Zr$_{4}$Mn$_{2}$Ir$_{4}$NiPtAl$_{4}$ (#121)
functional: hybrid DFT (HSE06)
calculated bandgap: 0.00 eV

Mo (#229), -1.5% biaxial strain in the (111) plane
functional: AM05
average volume per atom: 15.1 Å^3/atom
observed: unstrained Mo (Im-3m): volume 15.58 Å³/atom (diffraction)

MnRuZn4 (Immm)
functional: MACE-MPA-0 (machine-learned potential)
remark: not the ground state
lowest optical-branch frequency at the BZ center (negative for an imaginary mode): 65.46 cm^-1

CV$_{2}$ (#164), -2% biaxial strain in the (11-20) plane
functional: DFT (r2SCAN)
remark: doubtful: the average over energy may be far from the value at the Fermi level itself, and can even change the other way
DOS within ~0.2 eV of E$_{F}$: 0.410 states/eV per atom